Computed values

formula, symmetry, system, experimental value, functional, remark, result
Sc6ZnAl5, Cmmm, -, -, r2SCAN, -, volume 19 Å³/atom
Co5 Mo2 Rh1, Amm2, "+3% (010) biaxial strain, out-of-plane dimension fixed", -, HSE03, -, calculated band gap 0.0 eV
C4H8N2O4, C2/m, at 2 GPa, -, HSE06+D3, -, calculated smallest direct gap 4.531 eV
O6 Pb2 Sb1 Ta1, R-3, at 6 GPa, -, r2SCAN, without LO-TO splitting, top optical phonon 773 cm-1
Sc4IrCoFe2, R-3m, -, -, PBEsol, -, energy of formation -0.4 eV/atom
Cu1 Ge1 P1 Se1, R3m, -, -, PBEsol, -, volume 20 Å³/atom
Sn2 Te1, Cmcm, -, -, r2SCAN, doubtful: it includes the strain energy of another functional's geometry, energy of formation 0.1 eV/atom
Al2 Pd5 Y1, I4/mmm, -, -, LAK, -, calculated band gap 0.0 eV
Ta2O5, Pbam, +1% uniaxial strain along [100], unstrained Ta2O5 (Pmmm): volume = 12.73 Å³/atom (diffraction), PBEsol, -, volume 18 Å³/atom
Ag7 Ga1, Pmmm, -, -, GFN1-xTB (tight binding), -, bulk modulus 96 GPa
Cu2 Hg1 S2 Se1 Si1 Te1, P1, "(001) biaxial strain, ε = -3%", -, PBEsol, -, calculated smallest direct gap 0.354 eV
C1 Ca6 Cl6 Te1, P4/mmm, -, -, r2SCAN, -, lattice constant a 5.739 Å; lattice constant c 11.31 Å; density 2.642 g/cm³; mean distance to the nearest neighbour 2.720 Å
Cd4SeSTe2, Aem2, -, -, optPBE-vdW, -, mean electron mass 0.05 m_e
HfTaS2Se2, P-3m1, -, -, r²SCAN+rVV10, -, energy of formation -1.4 eV/atom
CsMg4SbP2, P4/mmm, -, -, mBEEF, -, hole mass (harmonic mean over directions) 0.547 m_e
Nb6 Pd1 W1, I4/mmm, -, -, HSE06, -, lowest optical phonon at the zone centre (negative if imaginary) 120.0 cm⁻¹
Ba2MgN6C6O6, R-3, -, -, r2SCAN, -, energy of formation -1.4 eV/atom
Ba1 F6 In1 V1, P3m1, ↑↑↓ spin order, -, LDA, -, largest spin moment on one atom 1.799 μB; energy relative to the parallel start 5.733 meV per V atom
Cu4 O6 Pb1 Sr1, C2/m, -1.5% uniaxial deformation along [100], -, r2SCAN, -, "energy relative to the unstrained cell 2.044 meV/atom; uniaxial stress, positive in tension -3.171 GPa"
CsMgIrCl6, P312, -, -, PBEsol, -, refractive index at 193 nm 1.709; extinction coefficient at 193 nm 0.941; long-wavelength refractive index (mean over directions) 1.746; birefringence (extraordinary less ordinary index) -0.140
Cu1 Ge2 La1 Ni1, I-4m2, -, -, MACE-MPA-0 (machine-learned potential), without LO-TO splitting, top optical phonon 209 cm-1
Mg2 O5 Sc2, P63/mmc, -3% uniaxial deformation along [1-100], -, SevenNet-l3i5 (machine-learned potential), -, volume 12 Å³/atom
Al1 Mn4 Ti1, F-43m, "(111) biaxial strain, ε = -4.5%", -, LDA, -, density of states within about 0.2 eV of the Fermi level 1.152 states/eV per atom
Na2Ga2SeTe3, Fmm2, +1.2% biaxial strain in the (010) plane, -, PBEsol, -, longest distance from Ga to its first shell of neighbours 2.654 Å; strain normal to the (010) plane -0.663 %
ordered K0.5Na0.5CuTe0.5Se0.5, P-3m1, +5.4% shear deformation between [11-20] and [1-100], -, r2SCAN, -, energy relative to the unstrained cell 7.188 meV/atom; shear stress 1.751 GPa
S1 Se2 Te1 Ti1 W1, P3m1, -, -, HSE06, -, density of states within about 0.4 eV of the Fermi level 0.245 states/eV per atom
Ba2 Cu1 F6, I4/mmm, -, -, LDA, -, density of states within about 0.2 eV of the Fermi level 0.362 states/eV per atom; largest spin moment on one atom 0.001 μB
Pd1 Pt1 V1, Fddd, -, -, LDA, -, density of states within about 0.4 eV of the Fermi level 0.794 states/eV per atom
Ba2 S5 Sn1 Sr2, P1, "P1 ordering, 56% unlike pairs", -, vdW-DF2, doubtful: it includes the strain energy of another functional's geometry, energy of formation -2.0 eV/atom
O6 Th1 Ti1 Zr1, Cm, -, -, PBEsol, doubtful: two programs disagree under PBEsol, mean electron mass 2.72 m_e
YTa7O19 (yttrium heptatantalate), P-6c2, "(0001) biaxial strain, ε = +1%", -, CAM-B3LYP, -, calculated smallest direct gap 7.891 eV
Ag2CdSnS2Se2, Ama2, -, -, r2SCAN, -, energy of formation -0.3 eV/atom